{"formula": "TiNbO4", "sg": "No. 119", "case": "(100) surface, 3.9 Å film", "xc": "PBE", "work function [eV]": 3.95}
{"formula": "FeNi3B4", "sg": "No. 6", "case": "neutral V_{Fe}, 32-atom cell, from the pure elements", "xc": "MACE-MPA-0 (machine-learned potential)", "formation energy [eV]": 1.48}
{"formula": "HfZr3N4", "sg": "Cmmm", "case": "Ti substituting for Hf, 1 in 4", "xc": "r2SCAN", "a-axis lattice constant [angstrom]": 6.457, "length of lattice vector b [angstrom]": 9.105, "length of lattice vector c [angstrom]": 3.218, "average bond length at the dopant site (6 nearest neighbors) [angstrom]": 2.239, "per-atom volume change ΔV/V0 [%]": -0.860}
{"formula": "WMo3Se2Te6", "sg": "P3m1", "case": "Fe substituting for W, 1 in 4", "xc": "r2SCAN+rVV10", "remark": "doubtful: it includes the strain energy of another functional's geometry", "substitutional energy [eV]": 1.46}
{"formula": "In3PAs2", "sg": "No. 156", "case": "(11-20) surface, 8.6 Å film", "xc": "LDA", "VBM depth below vacuum [eV]": 5.20}
{"formula": "nickeline (NiAs)", "sg": "P63/mmc", "case": "neutral Ni vacancy, 32-atom cell, As-rich", "xc": "PBE", "remark": "doubtful: it includes the strain energy of another functional's geometry", "formation energy [eV]": -0.04}
{"formula": "BaPbSr2Hf4O12", "sg": "P4/mmm", "xc": "SCAN", "remark": "doubtful", "hole effective mass (harmonic mean over directions) [m0]": 1.413}
{"formula": "Pb2PF", "sg": "No. 166", "xc": "PBE", "calculated VBM–CBM gap [eV]": 0.00}
{"formula": "SrCeO3", "sg": "No. 156", "case": "neutral V_{O} (9-fold site), 45-atom cell", "xc": "PBE", "average outward relaxation of the first-neighbor shell around the defect [angstrom]": -0.148, "max. displacement of host atoms [angstrom]": 0.769}
{"formula": "WMoS4", "sg": "Cm", "xc": "r2SCAN+D3(BJ)", "atomic volume [Å³/atom]": 17.9}
{"formula": "Fe5Co2", "sg": "No. 12", "xc": "PET-OMat-S (machine-learned potential)", "remark": "without LO-TO splitting", "highest Γ-point phonon frequency [cm^-1]": 301}
{"formula": "In2Al4As3P3", "sg": "No. 156", "xc": "PET-OMat-S (machine-learned potential)", "elastic stiffness c44 [GPa]": 30.02, "highest Γ-point phonon frequency of the simulation cell [cm^-1]": 419.4, "energy of mixing ΔE_mix (reference states: InAl2As3 and InAl2P3, both in space group P3m1) [meV atom⁻¹]": 16.63, "polycrystalline Poisson's ratio ν (Hill average)": 0.277, "empirically estimated Vickers hardness [GPa]": 5.189, "speed of sound (longitudinal, polycrystalline) [km s⁻¹]": 5.423}
{"formula": "Mn3As2", "sg": "No. 12", "xc": "PBEsol", "a-axis lattice constant [angstrom]": 12.34, "length of lattice vector b [angstrom]": 3.473, "length of lattice vector c [angstrom]": 8.214, "calculated density [g cm⁻³]": 7.857, "average distance from each atom to its closest neighbor [angstrom]": 2.412, "∠(a, c) of the conventional cell [degrees]": 130.9, "experiment": "a = 13.167, b = 3.681, c = 8.988 Å (monoclinic, room-temperature stable, 250 K, neutron powder diffraction, on the paper's own axes)"}
{"formula": "NbCoPb", "sg": "No. 44", "case": "Fe_{Co}, under +3% of biaxial strain in the (110) plane, 12.5% Fe", "xc": "PBEsol", "a-axis lattice constant [angstrom]": 4.108, "length of lattice vector b [angstrom]": 4.353, "length of lattice vector c [angstrom]": 6.157, "average bond length at the dopant site (8 nearest neighbors) [angstrom]": 2.614, "per-atom volume change ΔV/V0 [%]": 0.046}
{"formula": "cubic V3Si", "xc": "r2SCAN", "atomic volume [Å³/atom]": 12.8, "experiment": "volume = 13.30 Å³/atom (diffraction)"}
{"formula": "Ge2SiN4", "sg": "No. 160", "case": "neutral V_{Ge} (6-fold site), 28-atom cell", "xc": "PBE", "average outward relaxation of the first-neighbor shell around the defect [angstrom]": 0.121, "max. displacement of host atoms [angstrom]": 0.157}
{"formula": "Li2PtSb", "sg": "No. 216", "xc": "PBE", "atomic volume [Å³/atom]": 16.0}
{"formula": "HInO2", "sg": "No. 31", "case": "neutral V_{O} (site 2 of 2), 32-atom cell", "xc": "HSE06+D3(BJ)", "calculated widest DOS gap near the Fermi level EF [eV]": 2.521, "calculated HOMO-LUMO gap [eV]": 2.521, "experiment": "HInO2 (Pmn21): optical gap = 3.7 eV (at an unstated temperature, by diffuse reflectance, on a powder)"}
{"formula": "HfZr2N3", "sg": "No. 71", "case": "(001) surface, 14.4 Å film", "xc": "optB86b-vdW", "work function [eV]": 3.22}
{"formula": "LaScTa2O8", "sg": "No. 8", "case": "neutral O_{i}, 24-atom cell", "xc": "r2SCANh", "calculated widest DOS gap near the Fermi level EF [eV]": 4.523, "calculated HOMO-LUMO gap [eV]": 4.523}
{"formula": "In6AsP2Sb3", "sg": "No. 157", "xc": "PBE", "remark": "doubtful: the k-mesh, or the interpolation on it, may be too coarse", "θD from elastic constants [K]": 216.7}
{"formula": "Ca2Si3B", "sg": "R32", "xc": "PBE", "calculated density [g cm⁻³]": 2.586, "average distance from each atom to its closest neighbor [angstrom]": 2.364, "a-axis lattice constant [angstrom]": 8.588, "length of lattice vector c [angstrom]": 10.57, "mean B–neighbor distance (3 nearest neighbors) [angstrom]": 2.050}
{"formula": "GaAlP2", "sg": "P3m1", "case": "(11-20) surface, 3.9 Å film", "xc": "r2SCAN", "remark": "doubtful: it includes the strain energy of another functional's geometry", "surface energy [J m-2]": 0.73}
{"formula": "SiGe", "sg": "Cm", "case": "neutral Ge-on-Si antisite (site 4 of 5), 30-atom cell, Ge-rich", "xc": "PBE", "formation energy [eV]": 0.06}
{"formula": "MgZn2O3", "sg": "No. 36", "case": "(110) surface, 9.7 Å film", "xc": "HSE06", "VBM depth below vacuum [eV]": 6.87}
{"formula": "CdHgMgTe3", "sg": "No. 44", "xc": "r2SCAN", "calculated density [g cm⁻³]": 5.723, "average distance from each atom to its closest neighbor [angstrom]": 2.818, "mean Mg–neighbor distance (4 nearest neighbors) [angstrom]": 2.797}
{"formula": "ordered GaP0.2As0.8", "sg": "No. 8", "case": "neutral V_{As} (site 1 of 4), 30-atom cell", "xc": "HSE06", "remark": "doubtful", "net μ_spin per cell [μ_B]": 0.000, "largest atomic spin magnetic moment [μ_B]": 0.000}
{"formula": "VCoCr2Cl12", "case": "two-dimensional crystal", "xc": "PBEsol", "net magnetic moment μ [μ_B/atom]": 0.50}
{"formula": "Ga2AlAs3", "sg": "Imm2", "case": "Sn substituting for As (next to 1 Al and 3 Ga), under +0.75% of biaxial strain in the (001) plane, 1 in 15", "xc": "LDA", "remark": "doubtful: it includes the strain energy of another functional's geometry", "substitutional energy [eV]": 1.62}
{"formula": "In2S2Se", "sg": "C2", "case": "(100) surface, 4.9 Å film", "xc": "r2SCAN+D3(BJ)", "remark": "doubtful: it includes the strain energy of another functional's geometry", "surface energy [J m-2]": 0.50}
{"formula": "TiO2", "case": "(001)-oriented film, about 14 Å thick, with Se for the outermost O", "xc": "HSE06", "calculated lowest direct band-gap energy E_dir [eV]": 2.907}
{"formula": "Cu2Sb-type MnAlGe", "case": "(100) surface, 7.7 Å film", "xc": "PBEsol", "calculated VBM–CBM gap [eV]": 0.00, "experiment": "bulk MnAlGe (P4/nmm): band gap = 0 eV (metallic, no gap)"}